DFT results

| Compound | Symmetry | Case | Method | Remark | Highest phonon wavenumber at q = 0 (without LO–TO splitting) [cm-1] | experimental value |
|---|---|---|---|---|---|---|
| K2NiF4-type barium orthostannate | - | - | PET-OMAD-S (machine-learned potential) | without LO-TO splitting | 592 | - |
| hexagonal close-packed rhenium | - | - | EAM (force field) | without LO-TO splitting | 249 | - |
| In₂PSb | P3m1 | - | PBEsol | without LO-TO splitting | 292 | - |
| tetragonal potassium bifluoride | - | external pressure of 16 GPa | PBEsol | without LO-TO splitting | 2072 | KHF2 (I4/mcm) at ambient pressure: highest zone-centre phonon 1450 cm⁻¹ (infrared absorption between 90 and 293 K) |